Sr2CoReO6 (P21/c), (010) surface, 8.3 Å film | CHGNet 0.3.0 (machine-learned potential) (remark: not the ground state) | surface formation energy 0.67 J m-2
Hf4C2SbTe (P-6m2), N substituting for C, 1 in 8 | optPBE-vdW | electronic density of states near the Fermi level (within about 0.4 eV) 0.347 states/eV per atom
HfNb11 (Cmmm), (010) surface, 7.0 Å film | r2SCAN | work function φ 4.69 eV
Y4PoTe3 (#221) | r2SCAN | bulk modulus B 64 GPa
ZrVS4(010) surface (#7), 12.0 Å film | HSE06 (remark: doubtful) | calculated energy band gap 0.49 eV
TlGeF2Br (#11), two-dimensional structure, 3 layers | rVV10 (remark: doubtful: differences from other cells or methods may come from unequal k-meshes, smearings or other settings) | cleavage energy 0.36 J m-2
MnFeB3(001) surface (#63), 7.4 Å film | PBEsol | work function φ 5.46 eV
In2Se, (001)-oriented slab, about 9 Å thick | r2SCAN | electronic density of states near the Fermi level (within about 0.2 eV) 0.378 states/eV per atom
Ag5Al (Cmmm), (010) surface, 12.1 Å film | r2SCAN | work function φ 4.13 eV
Hf2Co12P7 (#174), neutral Co-site vacancy (site 4 of 4), 42-atom cell | PBEsol | electronic density of states near the Fermi level (within about 0.4 eV) 0.685 states/eV per atom | spin polarization P close to the Fermi level -9.60 % | total spin moment per cell 6.401 μ_B | maximum spin magnetic moment on a single atom 0.739 μ_B
La2FeAlO6(100) surface (#87), 8.1 Å film | r2SCAN (remark: not the ground state; doubtful: the result may have an error that comes from the set-up or the analysis) | maximum spin magnetic moment on a single atom 3.999 μ_B
SbAlO3 (#160) | PBEsol | atomic volume 11.2 Å3/atom
Nb8RhCo2Sb4 (I-42m), neutral Co vacancy, 30-atom cell | PBEsol | electronic density of states near the Fermi level (within about 0.4 eV) 0.781 states/eV per atom
Nb3TeCl7 (P-3m1), sheet, 1 layer | HISS | calculated energy band gap 2.08 eV
ScPt2Ag (#139), Cu-for-Ag substitution, 1 in 8 | SG4 | electronic density of states near the Fermi level (within about 0.4 eV) 0.363 states/eV per atom
Hf2N (#58) | r2SCAN | cell parameter a 5.183 Å | lattice constant b 5.492 Å | unit-cell edge length c 3.229 Å | mass density 13.41 g/cm3 | average nearest-neighbour interatomic distance 2.233 Å | min. internuclear distance 2.233 Å
Hf4Zr4CN (C2/m) | PET-OMAD-S (machine-learned potential) | formation energy per atom -0.62 eV/atom
CoPtSe4 (P2/m), sheet, 2 layers | r²SCAN+rVV10 | calculated energy band gap 0.00 eV
MoWS2Se2 (#10) | rev-vdW-DF2 | bulk modulus B 53 GPa
NaHgPS4(100) surface (#82), 12.7 Å film | LDA (remark: doubtful: the cells may differ in a second way, such as a distortion that only some of them made, so their differences needn't come from the stated change) | IP 5.56 eV
CuBS2 (I-42d), Mo substituting for Cu, 1 in 10 | HSE06 | calculated widest band gap in the vicinity of the Fermi level 0.748 eV | calculated HOMO-LUMO energy gap ΔEHL 0.732 eV | total spin moment per cell 1 μ_B | maximum spin magnetic moment on a single atom 0.578 μ_B; vs lab value: undoped CuBS2 (I-42d): band gap = 3.61 eV (powder, UV-Vis diffuse reflectance)
Mg2TaAlB8 (#191), neutral Mg antisite on the Al site, 48-atom cell | LDA | electronic density of states near the Fermi level (within about 0.4 eV) 0.171 states/eV per atom
HfTaSi(100) surface (#129), 5.7 Å film | PBEsol | electronic density of states near the Fermi level (within about 0.2 eV) 1.054 states/eV per atom
NbW5Mo2 (#139), Ti-for-Nb substitution, 1 in 4 | r2SCAN | electronic density of states near the Fermi level (within about 0.4 eV) 0.415 states/eV per atom